orthorhombic GeSe, two-dimensional crystal, number of layers: 1; HSE06@PBE; ionization potential: 4.75 eV [observed: GeSe (orthorhombic (GeS-type, Pnma)): ionisation energy 5.47 eV (photoemission)]
C1b MnPtSb(1 1 0), thickness t = 6.6 Å; BLYP (remark: doubtful: it includes the strain energy of another functional's geometry); surface energy: 0.61 J/m²
Ge₅SiN₈ in F-43m, Al at the Ge position (AlGe) (4-fold site), 1 out of 10; PBE+D3 (remark: doubtful: the moment doesn't fit the electron count, so bands are partly filled on this k-mesh); theoretical widest gap near the Fermi level: 1.907 eV; theoretical gap between filled and empty levels: 0.000 eV
NiAgIn4 in I422; PBE; lattice constant a: 6.768 Å; lattice constant c: 5.493 Å; density: 8.260 g/cm³; mean distance to the nearest neighbour: 2.841 Å; shortest distance between two atoms: 2.746 Å
MgO; PBE; longitudinal speed of sound in a polycrystal: 9.456 km/s; transverse speed of sound in a polycrystal: 5.859 km/s; elastic Debye temperature: 905.8 K [observed: longitudinal speed of sound 9.692 km/s (periclase, single crystal, 298 K, isotropic average from single-crystal data), transverse speed of sound 6.014 km/s (rock salt, 300 K, Hill average of single-crystal constants, ultrasonic pulse), Debye temperature 940 K (periclase, approximate value)]
Sn₂GeS₂Se₄, neutral Ge antisite on the Sn site (GeSn) (next to 3 S and 3 Se) in a sheet, supercell of 27 atoms; r2SCAN; theoretical widest gap near the Fermi level: 0.618 eV; theoretical gap between filled and empty levels: 0.618 eV
WMoS2Se2 in Cm, sheet, 1 layer; PBE+D3(BJ); electron affinity: 3.80 eV
CaZrAl₂Pb₂(1 0 0) in I4mm, thickness t = 4.3 Å; PBEsol (remark: doubtful: it includes the strain energy of another functional's geometry); surface energy: 0.99 J/m²
In₆Te₂SeS₃ in Cm; PBE+D3(BJ); bulk modulus: 27 GPa
MgZnO2 in P4/mmm, (110) surface, 10.5 Å film; PBEsol; surface energy: 1.08 J/m²
Ru₂Pt in Immm, neutral vacant Pt site (VPt), supercell of 27 atoms; PBE; density of states within about 0.4 eV of the Fermi level: 0.948 states/eV per atom
NaCrSe₂ in R-3m, neutral vacant Na site (VNa), 28-atom supercell, elemental reference states; AM05 (remark: doubtful: it includes the strain energy of another functional's geometry); formation energy: 1.78 eV
hexagonal WC, F at the C position (FC), 1 out of 18; r2SCAN+rVV10; substitution energy: 1.08 eV
V₃SnO₈ in Immm; AM05; net magnetic moment: 0.25 μB per atom
galena (PbS), (1 1 0) surface, thickness t = 6.4 Å; PBE; mean distance to the nearest neighbour: 2.919 Å; distance between the film's outermost nuclei: 4.007 Å; shortest distance between two atoms: 2.919 Å
TaWSe₄, Sb at the Ta position (SbTa) in a sheet, 12.5% Sb doping; PBE; height between the outermost atoms: 3.444 Å; mean distance from the doped site to its 6 nearest neighbours: 2.741 Å; change in area per atom: 1.137 %
Be₂CdZnTe₃Se(0 1 0) in Cm, thickness t = 8.2 Å; PET-MAD-S 1.6 (machine-learned potential); surface energy: 0.35 J/m²
In₂AlGaP₃As in Amm2; PBEsol; hole mass (harmonic mean over directions): 0.168 m_e; highest zone-centre vibration of the computed cell: 406.4 cm⁻¹; energy of mixing from In2Ga2P3As and In2Al2P3As in the Amm2 structure: 4.872 meV/atom
SnZnSe₂ in R3m; PBE+D3(BJ); volume: 26.8 Å³ per atom
B1 RbF; AM05; volume: 23.1 Å³ per atom [observed: volume 22.43 Å³/atom (diffraction)]
TiRuGe, (001)-oriented slab, thickness: approx. 12 Å, indexing: ordered cell; PBE; work function: 3.84 eV
In₄Te₃S, two-dimensional crystal; PBE (remark: doubtful); ionization potential: 5.49 eV
CoAl₆(1 0 0) in I4/mmm, thickness t = 5.6 Å; PBEsol; density of states within about 0.2 eV of the Fermi level: 0.498 states/eV per atom
Ga2S2Se in Imm2, (100) surface, 7.5 Å film; PBEsol+D3(BJ); electron affinity: 3.98 eV
NaGa₄ in I4/mmm; r2SCAN; formation energy: -0.19 eV per atom
YSc₂InN₄ in R3m, neutral Y antisite on the Sc site (YSc) (site 1 of 2), 32-atom supercell, elemental reference states; PBEsol; formation energy: 0.47 eV
HfZrCu₂Si₄ in P4mm; PBEsol; volume: 15.0 Å³ per atom
Hf₃ZrC₂N₂ in I4/mmm, S at the N position (SN), 1 out of 8; PBEsol; density of states within about 0.4 eV of the Fermi level: 0.224 states/eV per atom
GeSb2SeTe3 in R3m; r2SCAN; theoretical band gap: 0.40 eV
AgAu in P4/mmm; PBE+D3(BJ); volume: 17.0 Å³ per atom
monoclinic Cu2GeS3 in Cc, (010) surface, 5.7 Å film; r2SCAN+D3(BJ)-ATM; surface energy: 0.59 J/m²
GaAl2PAs2 in P3m1, (11-20) surface, 5.9 Å film; PBEsol; ionization potential: 5.38 eV